Calculated properties

| formula | symmetry | system | experiment | theory | remark | result |
|---|---|---|---|---|---|---|
| O<sub>5</sub>Ta<sub>2</sub> | I4/mmm, no. 139 | - | O5Ta2 (Pmmm): volume 12.73 Å³/atom (diffraction) | r²SCAN+rVV10 | - | volume 14.1 Å³/atom |
| CoCs<sub>2</sub>H<sub>4</sub> | I4/mmm, no. 139 | - | - | SevenNet-0 (machine-learned potential) | - | energy of formation -0.08 eV/atom |
| Br<sub>4</sub>C<sub>2</sub> | P2<sub>1</sub>/c, no. 14 | at p = 2 GPa | - | HSE06+D3 | - | lattice constant a 5.447 Å; lattice constant b 7.989 Å; lattice constant c 7.534 Å; density 3.968 g/cm³; mean distance to the nearest neighbour 1.687 Å; mean distance from the Br site to its first shell of neighbours 1.863 Å |
| As<sub>2</sub>CK<sub>2</sub> | I4/mmm, no. 139 | - | - | rSCAN | doubtful: it includes the strain energy of another functional's geometry | energy of formation 0.02 eV/atom |
| C<sub>4</sub>H<sub>4</sub>P<sub>8</sub> | P2<sub>1</sub>/c, no. 14 | - | - | rVV10 | - | volume 16.4 Å³/atom |
| Ca3W2N6 | I4/mmm | +1% biaxial strain in the (001) plane | - | r²SCAN | - | lattice constant a 3.932 Å; lattice constant c 19.59 Å; density 6.270 g/cm³; mean distance to the nearest neighbour 2.056 Å; shortest distance from W to its first shell of neighbours 1.806 Å; longest distance from W to its first shell of neighbours 2.004 Å |
| rhombohedral Ba<sub>2</sub>BiO<sub>6</sub>Ta | - | at p = 4 GPa | - | EV93 | - | onset of strong absorption (10 per μm) 3.442 eV; reflectance at 589 nm 17.43 %; refractive index at 589 nm 2.433; extinction coefficient at 589 nm 0.000; refractive index at 193 nm 1.876; extinction coefficient at 193 nm 1.502 |
| SeV<sub>3</sub> | I-42m, no. 121 | under uniaxial strain of +4.5% in the [001] direction, other dimensions fixed | - | PET-MAD-S 1.6 (machine-learned potential) | - | energy relative to the unstrained cell 21.48 meV/atom; uniaxial stress, positive in tension 10.35 GPa |
| Ag<sub>3</sub>AlLa<sub>2</sub> | Fmmm, no. 69 | - | - | PET-OMat-S (machine-learned potential) | - | volume 24.5 Å³/atom |
| MnNi2As | P4/mmm | -2.4% biaxial strain in the (001) plane | - | r²SCAN | - | volume 11.9 Å³/atom |
| Co<sub>3</sub>Ga<sub>2</sub>GeSn | C2/c, no. 15 | ferromagnetic order | - | r²SCAN+rVV10 | - | density of states within about 0.4 eV of the Fermi level 0.429 states/eV per atom; spin polarisation near the Fermi level -8.91 %; largest spin moment on one atom 0.895 μB |
| Co<sub>2</sub>Cu<sub>2</sub>Fe<sub>3</sub> | C2/m, no. 12 | - | - | r²SCAN | - | net moment 1.73 μB/atom |